DFT-HSE06 gives ZrPtPb (F-43m) a theoretical bandgap of 1.10 eV.
DFT-r2SCAN gives ScB2 (I41/amd) (no spin) a cell volume per atom of 10.0 A^3/atom. Experiment gives ScB2 (P6/mmm) a volume of 10.08 Å³/atom (diffraction).
DFT-r2SCAN gives LuPbS<sub>2</sub> (R-3m, #166) a formation enthalpy of -1.48 eV/atom.
r2SCAN+U gives LiVO(PO4) (Cmme) a formation enthalpy of -2.55 eV/atom.
DFT-r2SCAN gives CuSe<sub>3</sub>TlZr (Cmcm, #63) a cell volume per atom of 24.1 A^3/atom.
DD-RSH-CAM with spin-orbit coupling predicts that AlGaGe<sub>2</sub>Te<sub>2</sub> (P-3m1, #164) has an offset of the lowest direct gap above the band gap calculated with DD-RSH-CAM of 0.00 eV.
r2SCAN+rVV10 gives Cs<sub>3</sub>S<sub>2</sub>Se (P-62m, #189) a formation enthalpy of -1.14 eV/atom.
r2SCAN+rVV10 predicts that Ta<sub>2</sub>Te (P4/mmm, #123) has a formation enthalpy of -0.25 eV/atom.
DFT-r2SCAN gives AlCo<sub>4</sub>Fe<sub>2</sub>Nb (P4/mmm, #123) a maximum on-site magnetic moment of 3.19 μB, a saturation magnetisation μ_0M_s of 1.37 T, a magnitude of the spin polarization at the Fermi level of 48 % and an energy of the lowest non-ferromagnetic order relative to the ferromagnetic state of 215.2 meV per magnetic atom.
r2SCAN+D3 gives 3R-Ta2CS2 (R-3m) a ρ of 9.20 g/cm³, an energy relative to competing phases of -35 meV atom⁻¹ and a total DOS at the Fermi energy of 0.27 per eV per atom.
DFT-r2SCAN predicts that Mn<sub>3</sub>TiV (P4/nmm, #129) has a ρ of 6.23 g/cm³, an atomisation energy per atom of 3.95 eV/atom and a total DOS at the Fermi energy of 0.644 per eV per atom.
DFT-r2SCAN gives LaS<sub>4</sub>Y<sub>3</sub> (I4/mmm, #139) a G of 45 GPa.
DFT-PBE gives As<sub>6</sub>Ru<sub>7</sub>Zr<sub>4</sub> (Im-3m, #229) a cell volume per atom of 16.1 A^3/atom.
DFT-r2SCAN predicts that AuNTeTlU (P4/nmm, #129) has a cell volume per atom of 23.5 A^3/atom.
DFT-r2SCAN predicts that InKO<sub>8</sub>W<sub>2</sub> (R-3, #148) has a formation enthalpy of -2.21 eV/atom.
DFT-r2SCAN gives Cs<sub>2</sub>KO<sub>4</sub>Rb (C2, #5) a net magnetization of 0.00 Bohr magnetons per atom.
r2SCAN+U predicts that FeLi<sub>3</sub>Ni<sub>4</sub>O<sub>8</sub> (P-1, #2) has a formation enthalpy of -1.54 eV/atom.
DFT-r2SCAN predicts that Ca<sub>2</sub>Cu<sub>6</sub>La (P6/mmm, #191) has a cell volume per atom of 19.9 A^3/atom.
rev-vdW-DF2 gives Hf2SeS3 (P-3m1) a formation enthalpy of -1.56 eV/atom.
DFT-PBE gives NiPt (R-3m, #166) a ρ of 15.51 g/cm³, an energy relative to competing phases of 38 meV atom⁻¹, an atomisation energy per atom of 5.20 eV/atom and a total DOS at the Fermi energy of 1.52 per eV per atom.
DFT-HSE06 predicts that Ba2OS (R-3m) has a theoretical minimum direct band gap of 3.17 eV.
DFT-r2SCAN gives Gd<sub>2</sub>Ir<sub>3</sub>Si<sub>5</sub> (Ibam, #72) a ρ of 10.28 g/cm³, an energy relative to competing phases of -35 meV atom⁻¹, an atomisation energy per atom of 6.30 eV/atom and a total DOS at the Fermi energy of 0.33 per eV per atom.
r2SCANh predicts that CdHfO<sub>3</sub> (I4/mcm, #140) has a theoretical bandgap of 2.49 eV.
DFT-r2SCAN gives H<sub>2</sub>Sc<sub>2</sub>Sn (I4/mmm, #139) a formation enthalpy of -0.73 eV/atom.